Computed values

3C-gallium phosphide | DFT-PBE | average volume per atom: 21.3 Å3/atom [lab value: volume = 20.24 Å³/atom (diffraction)]
ZrSiC2 in P3m1 | DFT-PBE | average volume per atom: 13.5 Å3/atom
CsAu in Pm-3m, +0.5% biaxial strain in the (001) plane | DFT-PBEsol | average volume per atom: 35.8 Å3/atom [lab value: unstrained CsAu (Pm-3m): volume = 38.60 Å³/atom (293 K, diffraction)]
KO3Cl phase II in R3m | SevenNet-0 (machine-learned potential) (remark: doubtful: it relaxed to a cell whose proportions differ from the given one's by over 8%) | average volume per atom: 17.9 Å3/atom [lab value: KO3Cl (P21/m): volume = 17.05 Å³/atom (diffraction)]
WRu2Al in Fm-3m | DFT-PBEsol | average volume per atom: 14.0 Å3/atom
rocksalt lanthanum monosulfide, +1% biaxial strain in the (001) plane | PET-MAD-S 1.6 (machine-learned potential) | average volume per atom: 26.0 Å3/atom [lab value: unstrained LaS (Fm-3m): volume = 24.24 Å³/atom (diffraction)]
Cr3Si-type Nb3Sb, at 6 GPa | DFT-PBEsol | average volume per atom: 17.4 Å3/atom [lab value: Nb3Sb (Pm-3n) at ambient pressure: volume = 18.19 Å³/atom (diffraction)]
BN in F-43m, +2.4% uniaxial strain along [001] | DFT-PBEsol | average volume per atom: 6.0 Å3/atom [lab value: unstrained BN (F-43m): volume = 5.91 Å³/atom (diffraction)]
zinc silicon nitride (ZnSiN2) in P3m1, +2% biaxial strain in the (10-10) plane | PBE+D3(BJ) | average volume per atom: 10.8 Å3/atom
alpha-scandium | DFT-r2SCAN | average volume per atom: 24.9 Å3/atom [lab value: volume = 25.00 Å³/atom (diffraction)]
rock-salt CaS in Fm-3m, +2.4% biaxial strain in the (001) plane | DFT-PBEsol | average volume per atom: 23.2 Å3/atom [lab value: unstrained CaS (Fm-3m): volume = 23.03 Å³/atom (diffraction)]
La4As3P in Pm-3m | DFT (LDA) | average volume per atom: 27.5 Å3/atom